We ran r²SCAN on intermetallic MnZnBi (No. 11) and found that its bulk modulus is 51 GPa.
We ran r²SCAN+rVV10 on Sc3SbTe3 (No. 11) and found that its bulk modulus is 47 GPa.
When Ba2Sr5B4S13 (C2/c) is calculated with r²SCAN+rVV10, the bulk modulus is 42 GPa.
We ran r²SCAN+rVV10 on Ca2Ni7P4 (calcium nickel phosphide) (No. 31) and found that its bulk modulus is 146 GPa.
We ran r²SCAN on V36MoRh17C18 (vanadium molybdenum rhodium carbide) (No. 187) and found that its bulk modulus is 258 GPa.
Measurements on ThTe (Pm-3m) find a bulk modulus of 102 GPa (high-pressure X-ray diffraction). We ran r²SCAN+rVV10 on ThTe (thorium monotelluride) (No. 221) and found that its bulk modulus is 91 GPa.
When Y4Ag3In (R-3m) is calculated with r²SCAN, the bulk modulus is 69 GPa.
In the lab, CuAlO2 (R-3m) shows a bulk modulus of 200 GPa (high-pressure X-ray diffraction). When delafossite copper aluminum oxide (No. 166) is calculated with r²SCAN+rVV10, the bulk modulus is 192 GPa.
When Pd4AlSi (palladium aluminum silicide) (No. 26) is calculated with r²SCAN, the bulk modulus is 166 GPa.
We ran r²SCAN+rVV10 on Sn16Zn15TcSb16P16 (No. 1) and found that its bulk modulus is 61 GPa.
We ran GGA-PBEsol on Mo16FeNi31 (Fmm2) and found that its bulk modulus is 261 GPa.
We ran r²SCAN on intermetallic La3Co2Al3 (No. 63) and found that its bulk modulus is 56 GPa.
In the lab, SrMnO3 (4-layer polytype, P63/mmc) shows a bulk modulus of 136 GPa (powder, compression in nitrogen medium to 40 GPa). When cubic strontium manganite is calculated with r²SCAN, the bulk modulus is 193 GPa.
When TaVO5 (Pnma) is calculated with r²SCAN, the bulk modulus is 124 GPa.
We ran r²SCAN+rVV10 on LiBeN (lithium beryllium nitride) (No. 14) and found that its bulk modulus is 101 GPa.
When La2O2(SO4) (C2/c) is calculated with r²SCAN+rVV10, the bulk modulus is 117 GPa.
We ran r²SCAN on NiCoTe2 (P-3m1) and found that its bulk modulus is 68 GPa.
We ran r²SCAN+rVV10 on BeMgSi2P4 (No. 82) and found that its bulk modulus is 90 GPa.
When intermetallic Hf6CoGa2 (No. 189) is calculated with GGA-PBEsol, the bulk modulus is 129 GPa.
We ran r²SCAN on Mo3Mn3B8 (molybdenum manganese boride) (No. 25) and found that its bulk modulus is 266 GPa.
When Fe2Pd6Cu (Fmmm) is calculated with r²SCAN, the bulk modulus is 176 GPa.
When intermetallic Nb5V2 (No. 139) is calculated with r²SCAN, the bulk modulus is 146 GPa.
We ran GGA-PBEsol on intermetallic RbY3Pt8 (No. 160) and found that its bulk modulus is 162 GPa.
We ran r²SCAN on Ti10CoSnSb4 (titanium cobalt tin antimonide) (No. 97) and found that its bulk modulus is 126 GPa.